Simulation summary

Formula & Symmetry & Case & Method & Remark & Cell volume per atom [Å³/atom] & observed \\
\hline
LiAgSO4 & I-4, #82 & - & vdW-DF & - & 15.2 & - \\
Ge & P43212 & +0.5% biaxial strain in the (001) plane & MACE-MPA-0 (machine-learned potential) & - & 22.1 & unstrained Ge (P43212): volume 20.45 Å³/atom (diffraction) \\
Ba6NiAu & P-31c, #163 & - & DFT-PBEsol & - & 46.9 & - \\
CrFePt2 & Pmm2, #25 & - & DFT-PBEsol & not the ground state; doubtful & 13.2 & - \\
Sr2PtCoSi2 & P-4m2, #115 & -0.8% isotropic strain within the (001) plane & OFR2 & - & 23.0 & - \\
TaMoC2 & P-6m2, #187 & - & hybrid DFT (HSE06) & - & 10.7 & - \\
PtGa & Pm-3m, #221 & - & PET-MAD-S 1.6 (machine-learned potential) & - & 14.8 & - \\
V9W4 & R-3m, #166 & - & DFT (r2SCAN) & doubtful & 14.1 & - \\
Cu2InGaSe4 & I-4, #82 & - & DFT (LDA) & - & 23.2 & - \\
GaAsS4 & I-4, #82 & - & DFT (r2SCAN) & - & 24.1 & - \\
CoGe2 & I4/mcm, #140 & - & WC & - & 13.8 & - \\
ZnIn2PbAs4 & I-42m, #121 & - & PET-OMat-S (machine-learned potential) & - & 28.7 & - \\